First-principles data

TlYS2 (R-3m)
functional: hybrid DFT (HSE06)
volume: 26 Å³/atom

cubic La2O3 (Ia-3)
functional: r²SCAN+U
volume: 18 Å³/atom
expt.: volume = 18.62 Å³/atom (diffraction)